Calculated properties

[r2SCAN] NbRuO4 in Cmmm, #65, +0.5% biaxial strain parallel to (010): cell parameter a = 6.541 Å, unit-cell edge length b = 6.591 Å, cell parameter along the c axis = 3.142 Å, ρ_calc = 6.326 g/cm3, average nearest-neighbor distance = 2.007 Å, min. O–1NN distance = 1.994 Å
[PBEsol] zinc-blende GaAs, -1% biaxial strain parallel to (110): average volume per atom = 22.4 Å3/atom [expt.: unstrained GaAs (F-43m): volume 22.59 Å³/atom (diffraction)]
[rSCAN] Ga3AlP4 in P3m1: theoretical lowest direct band-gap energy E_dir = 1.881 eV
[MACE-MPA-0 (machine-learned potential)] Ru4CuAl5 in P-6m2, #187 (remark: without LO-TO splitting): top zone-centre optical mode = 299 1/cm
[GFN1-xTB (tight binding)] SnSi5Ge5C in Pm, +2% uniaxial strain along [100], other dimensions held: electronic DOS in a window of about ±0.4 eV centered on the Fermi energy = 0.150 states/eV per atom, E_strain = 3.123 meV per atom, σ (uniaxial, tension positive) = 2.263 GPa
[PET-OMat-S (machine-learned potential)] Ti2AgCu3Al2 in Pm: K_0 = 118 GPa
[LDA] RuIr3O8 in C2/m, #12, shear strain of +4.5% between the [001] and [100] directions: theoretical electronic band gap = 0.00 eV
[PBE] TaWS4 in P-6m2, #187 (remark: doubtful: it includes the strain energy of another functional's geometry): ΔH_f = -0.91 eV per atom
[LAK] PbSi5C3Ge3 in Cm, #8: electronic DOS in a window of about ±0.4 eV centered on the Fermi energy = 0.124 states/eV per atom
[PBE] PbNbO3 in Pm-3m, #221: ΔH_f = -1.98 eV per atom
[PBEsol] CsCl-type MgSc: ρ_calc = 2.541 g/cm3, average nearest-neighbor distance = 3.086 Å, cell parameter a = 3.564 Å, mean bond length between the Sc site and its 8 nearest neighbours = 3.086 Å [expt.: a = 3.597 Å (experiment quoted from Pearson's Handbook)]
[PBE] GaAlBi2 in P-4m2, #115: cell parameter a = 4.566 Å, cell parameter along the c axis = 6.421 Å, ρ_calc = 6.383 g/cm3, average nearest-neighbor distance = 2.790 Å, min. Al–1NN distance = 2.789 Å, maximum first-shell Al–neighbour separation r_max = 2.789 Å
[LDA] GeBi2Ga2Te7 in P-3m1, #164: average volume per atom = 28.6 Å3/atom
[r2SCAN] SnCdO2 in P4mm, #99 (remark: doubtful: it includes the strain energy of another functional's geometry): ΔH_f = -1.11 eV per atom
[rVV10] Ba2Bi2Te5 in P-3m1, #164: electronic DOS in a window of about ±0.2 eV centered on the Fermi energy = 1.133 states/eV per atom
[PBEsol] NaYbS2 in R-3m: conduction-band effective mass = 0.49 m0
[PET-OMAD-S (machine-learned potential)] CdHgSSe in P3m1, -2% biaxial strain in the (0001) plane: E_strain = 5.855 meV per atom, ⟨σ_∥⟩ (tension positive) = -1.766 GPa
[r2SCAN] Ga2AlP2Sb in P3m1, #156: K_0 = 75 GPa
[PBE+U] Rb4Fe2O5 in C2/c, #15: cell parameter a = 7.245 Å, unit-cell edge length b = 17.85 Å, cell parameter along the c axis = 7.355 Å, angle between the a and c axes of the conventional cell = 104.0 degrees [expt.: a = 7.114, b = 17.5, c = 7.253 Å (single crystal, single-crystal X-ray diffraction, on the paper's own axes)]
[rev-vdW-DF2] PbSi4C4Sn in P3m1, #156, +1.6% biaxial strain parallel to (0001): electronic DOS in a window of about ±0.2 eV centered on the Fermi energy = 0.186 states/eV per atom, E_strain = 7.673 meV per atom, ⟨σ_∥⟩ (tension positive) = 5.048 GPa
[SevenNet-0 (machine-learned potential)] LiPtGa2 in Fm-3m, #225: elastic stiffness c11 = 95.51 GPa, elastic stiffness c12 = 100.1 GPa, elastic stiffness c44 = 40.48 GPa
[PBE] Ag2In in P6_3/mmc, #194, at the lattice parameters of Cu2In: electronic DOS in a window of about ±0.2 eV centered on the Fermi energy = 0.171 states/eV per atom
[HSE06] Pb2HfTiO6 in P4/mmm, #123: theoretical lowest direct band-gap energy E_dir = 2.880 eV
[PBEsol] TiCuAl2 in P4/mmm, #123 (remark: without LO-TO splitting): top zone-centre optical mode = 382 1/cm
[vdW-DF-C09] HfSiO4 in P-4m2, #115: hole eff. mass (directional harmonic avg.) = 2.977 m0
[rev-vdW-DF2] NbW3S8 in Pmm2, #25: average volume per atom = 18.2 Å3/atom
[PBEsol] CsCl-type LiAu in Pm-3m (remark: doubtful): average nearest-neighbor distance = 2.673 Å, mean bond length between the Au site and its 8 nearest neighbours = 2.673 Å
[PBEsol] TiMo3N4 in P-6m2, #187, uniaxially strained by -1.6% along [11-20]: electronic DOS in a window of about ±0.2 eV centered on the Fermi energy = 0.431 states/eV per atom, E_strain = 4.229 meV per atom, σ (uniaxial, tension positive) = -8.796 GPa
[PBEsol] cubic ZrN: elastic stiffness c44 = 124.6 GPa, isotropic Poisson ratio (VRH) = 0.250, longitudinal sound velocity v_l (polycrystalline) = 8.108 km s⁻¹, transverse elastic wave velocity in the polycrystal = 4.683 km s⁻¹, Θ_D (elastic) = 679.9 K [expt.: C44 138 GPa (295 K, neutron scattering), Poisson's ratio 0.25, Debye temperature 515 K (B1, calorimetric, computed per mole of metal atoms only, low-temperature specific heat)]
[PBEsol] Fe3CoNi2 in Pmmm, #47, at 5 GPa: net magnetization = 1.75 μB/atom
[SevenNet-l3i5 (machine-learned potential)] MoAg in P-6m2, #187: shear modulus (VRH average) = 35.26 GPa, VRH-averaged elastic modulus E = 99.05 GPa, elastic stiffness c11 = 245.0 GPa, elastic stiffness c12 = 207.5 GPa, elastic stiffness c13 = 94.35 GPa, elastic stiffness c33 = 285.1 GPa
[PBE] H4PF in P6_3mc, #186: static dielectric constant ε_0 = 40.4